Simulation summary

When the (11-20) facet of copper indium oxide (CuInO2) (P3m1, no. 156) (5.2 Å thick film) is calculated with r2SCAN meta-GGA (remark: doubtful: the gap is so narrow that the bands may be crossed or inverted), the calculated smallest direct gap is 0.043 eV.
Experimentally, bulk Ta2O5 (Amm2) has a band gap of 4.0 eV (powder, diffuse reflectance). When the (010) facet of tantalum(V) oxide (Ta2O5) (Cmmm, no. 65) (13.0 Å thick film) is calculated with r2SCAN meta-GGA, the calculated smallest direct gap is 2.432 eV.
When In3Ga2AlP6 (C2, no. 5) is calculated with DFT (PBE), the calculated smallest direct gap is 1.300 eV.
When the ordered Ge0.5Si0.5O2(100) surface (Pmn21, no. 31) (7.0 Å thick film) is calculated with HSE06@PBE, the calculated smallest direct gap is 2.830 eV.
When a sheet of WMo2S6 (Cm) (2 layers) is calculated with HSE06@PBE, the calculated smallest direct gap is 2.193 eV.
In the lab, bulk GaSe (P63/mmc) shows a smallest direct gap of 1.97 eV (powder, diffuse reflectance). We ran GLLB-SC on a sheet of beta-GaSe (P63/mmc) (2 layers) and found that its calculated smallest direct gap is 2.529 eV.
When the ordered GeS0.2Te0.8(010) surface (Cm, no. 8) (8.1 Å thick film) is calculated with DFT (PBEsol) (remark: doubtful), the calculated smallest direct gap is 0.677 eV.
In experiments on GeS (Pnma), the smallest direct gap is 1.7 eV (single crystal, 20 K, photoreflectance). When orthorhombic GeS (Pnma) is calculated with HSE06@PBE, the calculated smallest direct gap is 1.767 eV.